SevenNet-0 (machine-learned potential) predicts that hexagonal ScAuGa in P6̄2m, No. 189 has a second-order elastic constant C44 of 19.44 GPa, a Poisson's ratio (Voigt–Reuss–Hill average) of 0.425, a polycrystalline P-wave velocity of 3.676 km s⁻¹, a polycrystalline shear wave velocity of 1.324 km s⁻¹ and a θ_D from elastic constants of 168.7 K.

SCAN gives tetragonal Ru₄CoPtAl₆ in P4/mmm, No. 123 (+1% biaxial strain in the (001) plane, other dimensions held) a near-Fermi-level density of states (DOS, window half-width ≈ 0.4 eV) of 0.571 states/eV per atom.

DFT-r2SCAN predicts that rhombohedral MgZn₅Se₆ in R3, No. 146 has a D_calc of 4.897 g/cc, a mean nearest-neighbor separation of 2.462 Å, a length of lattice vector a of 6.989 Å, a c of 19.84 Å and an average distance from the Zn site to its 4 nearest neighbors of 2.460 Å.

DFT-PBEsol predicts that orthorhombic VWO₄ in Pmc2₁, No. 26 has a near-Fermi-level density of states (DOS, window half-width ≈ 0.4 eV) of 0.468 states/eV per atom, a spin polarization near the Fermi level of 47.07 % and a maximum spin magnetic moment on a single atom of 1.281 μ_B.

DFT (LDA) gives MnHgTe2 in R-3m (spins up-up-down-down) a near-Fermi-level density of states (DOS, window half-width ≈ 0.4 eV) of 0.636 states/eV per atom and a maximum spin magnetic moment on a single atom of 2.846 μ_B.

DFT-PBEsol predicts that tetragonal Co₂B (dicobalt boride) in I4/mcm, No. 140 (spins alternating (001) planes) has a near-Fermi-level density of states (DOS, window half-width ≈ 0.4 eV) of 1.444 states/eV per atom, a maximum spin magnetic moment on a single atom of 0.353 μ_B and an energy relative to the ferromagnetically initialized state of 51.54 meV per Co atom. Experiment gives Co2B (tetragonal I4/mcm) an ordered moment of 0.76 μB (for Co, magnetization).

PBEsol+DMFT gives FeNi2Ge in Fm-3m a theoretical band gap of 0.0 eV.

DFT-PBEsol predicts that trigonal In₆N₂P₃As in P3m1, No. 156 (remark: without LO-TO splitting) has a highest optical phonon frequency at Γ of 505 cm^-1.

rev-vdW-DF2 gives In4Pd6SnPb in C2/m a near-Fermi-level density of states (DOS, window half-width ≈ 0.4 eV) of 0.327 states/eV per atom.

DFT (LDA) gives n-decane (C₁₀H₂₂) a CBM effective mass of 2.89 m0.

DFT-PBEsol gives tetragonal Nb₄W₅ in I4/mmm, No. 139 (+3.6% uniaxial strain along [110]) a cell volume per atom of 17 Å³/atom.

DFT-PBEsol gives cubic Pb₂InNbO₆ (PIN) in Fm3̄m, No. 225 a CBM effective mass of 0.27 m0.

DFT-HSE06 gives tetragonal LiAgAlInS₄ in I4̄, No. 82 (+2.25% shear strain between [001] and [100]) a theoretical direct band gap of 3.066 eV, a strain energy of 1.025 meV per atom and a shearing stress of 0.660 GPa.

DFT-PBEsol predicts that MnFeNi6 in P4/mmm (at 4 GPa) has a length of lattice vector a of 3.475 Å, a c of 13.94 Å, a D_calc of 9.130 g/cc, a mean nearest-neighbor separation of 2.447 Å, a shortest Ni–X distance (X in the first shell) of 2.436 Å and a maximum first-shell bond length around nickel of 2.486 Å.

DFT-r2SCAN gives Ti4Ru3Al in Pmmm a cell volume per atom of 15 Å³/atom.

DFT-r2SCAN gives Zr3Co2Ga3 in P-62m a theoretical band gap of 0.0 eV.

DFT-r2SCAN predicts that monoclinic SnGe₅Se₅Te in P2/m, No. 10 has a reflectance (589 nm) of 73.67 %, a refractive index at 589 nm of 4.514, an imaginary part of the refractive index at 589 nm of 6.178, a refractive index at 193 nm of 0.907 and an imaginary part of the refractive index at 193 nm of 1.302.

DFT-PBEsol gives RuCu11 in C2/m a lowest optical phonon frequency at Γ (imaginary shown as negative) of 106.3 cm^-1.

DFT-r2SCAN predicts that CoPdGeSi3 in R3m has a second-order elastic constant C33 of 146.6 GPa, a second-order elastic constant C44 of 50.95 GPa, a Poisson's ratio (Voigt–Reuss–Hill average) of 0.384, a polycrystalline P-wave velocity of 5.647 km s⁻¹, a polycrystalline shear wave velocity of 2.450 km s⁻¹ and a θ_D from elastic constants of 337.0 K.

DFT-PBEsol gives monoclinic K₂PbCd₂Te₄ in C2/m, No. 12 a formation energy of -0.6 eV/atom.

DFT-r2SCAN gives rhombohedral Cd₃Zn₂Se₄Te in R3m, No. 160 a formation energy of -0.7 eV/atom.

r2SCAN+rVV10 gives β-magnesium pyrovanadate (+1% uniaxial strain along [010], other dimensions held) (remark: doubtful) a hole effective mass m_h* harmonically averaged over directions of 2.490 m0.

HSE12s gives orthorhombic YAg in Cmcm, No. 63 a theoretical band gap of 0.0 eV. As measured, YAg (B2 (CsCl type), Pm-3m) has a band gap of 0 eV (a metal, no gap).

PET-OMAD-S (machine-learned potential) predicts that rhombohedral In₄Cd₃ in R3̄m, No. 166 (at 3 GPa) has a cell volume per atom of 23 Å³/atom.

DFT-HSE06 predicts that rhombohedral B₅AlN₄P₂ in R3, No. 146 (remark: doubtful: it includes the strain energy of another functional's geometry) has a formation energy of -0.6 eV/atom.

PBEsol+DMFT predicts that WRu2Ni in P4/mmm has a highest long-lived on-site d-electron moment in the paramagnetic (PM) phase of 0.104 μ_B.

HISS predicts that Li3PSe4 in Pmn21 (-2.4% biaxial strain in the (010) plane, other dimensions held) has a theoretical direct band gap of 3.354 eV.

DFT-HSE06 gives rhombohedral RbCuF₆ in R3̄, No. 148 (on the lattice of CsCuF6) (remark: doubtful: two programs disagree under PBEsol) a theoretical band gap of 2.8 eV.

DFT-r2SCAN gives Ti2Ag3 in I4/mmm (at 5 GPa) a near-Fermi-level density of states (DOS, window half-width ≈ 0.2 eV) of 0.596 states/eV per atom, a spin polarization near the Fermi level of -0.25 % and a maximum spin magnetic moment on a single atom of 0.885 μ_B.

DFT-PBEsol gives tetragonal MgCdS₂ in P4̄m2, No. 115 a Voigt–Reuss–Hill shear modulus of 17.71 GPa, an E_Hill of 48.37 GPa, a second-order elastic constant C11 of 90.99 GPa, a second-order elastic constant C12 of 37.73 GPa and a second-order elastic constant C13 of 53.22 GPa.

DFT-HSE06 predicts that PdPt5B2 in Immm has a theoretical band gap of 0.0 eV.

r2SCAN+SOC gives tetragonal Cr₈InGa in P4/m, No. 83 a net spin moment of 0.0 μB per atom.